Computed values

At the r2SCAN+rVV10 level, Mg2ZnS3 in Cmc21, #36 shows a theoretical band gap of 3.69 eV. At the HSE06 level, CaGeO3 perovskite in Pnma shows a theoretical band gap of 3.91 eV. At the r²SCAN level, Lu2SiO5 in P21/c shows a theoretical band gap of 5.23 eV. Experiment gives Lu2SiO5 (C2/c) an optical gap of 6.6 eV (8 K). According to r2SCAN+rVV10, Ho3TlS in Pnma, #62 (remark: 4f levels left out) has a theoretical band gap of 0.00 eV. At the r²SCAN level, FeGaGe in Fddd shows a theoretical band gap of 0.00 eV. At the HSE06 level, LiIn5S8 in F-43m shows a theoretical band gap of 1.64 eV. At the HSE06 level, Sr3(BO3)P in P63/mmc, #194 shows a theoretical band gap of 2.91 eV. According to r²SCAN, YbC6 in P63/mmc has a theoretical band gap of 0.00 eV. In the lab, it shows a band gap of 0 eV (a metal, no gap). At the r²SCAN level, Na2Er2B2TeO10 in P21/c, #14 (remark: 4f levels left out) shows a theoretical band gap of 3.92 eV. At the HSE06 level, Pr2O2(CO3) in Fmm2 (remark: 4f levels left out) shows a theoretical band gap of 5.88 eV. According to DD-r2SCANH with spin-orbit coupling, LaTaO4 in Pbcm, #57 has a theoretical band gap of 4.86 eV. At the HSE06 level, CdAlBiTe in R3m shows a theoretical band gap of 0.65 eV. At the HSE06 level, phase II KNO3 shows a theoretical band gap of 5.12 eV. At the DD-RSH-CAM with spin-orbit coupling level, InAlP2 in P-4m2, #115 shows a theoretical band gap of 2.33 eV. Experimentally, Al0.5In0.5P (alloy, F-43m) has a smallest direct gap of 2.61 eV (film, 6e+17 carriers per cm³, p-type cladding layer in laser structure, photoreflectance). According to HSE06, La3YSc4O12 in Pm, #6 has a theoretical band gap of 5.92 eV. According to HSE06, Na2PbO3 in C2/c, #15 has a theoretical band gap of 1.90 eV. According to r2SCAN+rVV10, r-BS in R-3m, #166 has a theoretical band gap of 2.24 eV. Measurements on it find an optical gap of 3.1 eV (rhombohedral (r-BS), powder, absorption onset at 400 nm, p-type, UV-vis absorption). At the G0W0 with spin-orbit coupling level, Na3Cd2Cl7 in Cmc21, #36 shows a theoretical band gap of 5.83 eV. According to HSE06, SrTi2Nb2O6 in P4/mmm, #123 has a theoretical band gap of 0.00 eV. According to HSE06, Ba3Y4O9 in R3, #146 has a theoretical band gap of 5.12 eV. When it is measured, the band gap is 5.59 eV (powder, diffuse reflectance). According to HSE06, Ba2Si5N8 in Pmn21, #31 has a theoretical band gap of 4.13 eV. In the lab, Ba2Si5N8 (Pmn21) shows an optical gap of 4.0 eV (reflection spectrum). At the HSE06 level, MgAl2SiN4 in I-42m, #121 shows a theoretical band gap of 4.49 eV. At the r²SCAN level, La5ZnPb3 in P63/mcm, #193 shows a theoretical band gap of 0.00 eV. At the r²SCAN level, VMn2Ge3 in Cmmm shows a theoretical band gap of 0.00 eV. At the r2SCANh level, CaAg2SiSe4 in I222, #23 shows a theoretical band gap of 1.02 eV. According to HSE06, Sc2V3O8 in C2/m has a theoretical band gap of 1.92 eV. At the HSE06 level, CuAlTeS in I212121, #24 shows a theoretical band gap of 1.85 eV. According to an optimally tuned hybrid with spin-orbit coupling, Mg3HgTe4 in P-43m has a theoretical band gap of 2.15 eV. According to HSE06, In2Mo3O12 in Pbcn, #60 has a theoretical band gap of 5.50 eV. At the an optimally tuned hybrid with spin-orbit coupling level, AgHg2BS4 in Pmn21, #31 shows a theoretical band gap of 1.77 eV. At the r2SCANh level, Ga4GeSb2Se in I-42m, #121 shows a theoretical band gap of 0.79 eV. According to G0W0 with spin-orbit coupling, ZnSn3Nb2O9 in Cm, #8 has a theoretical band gap of 3.05 eV.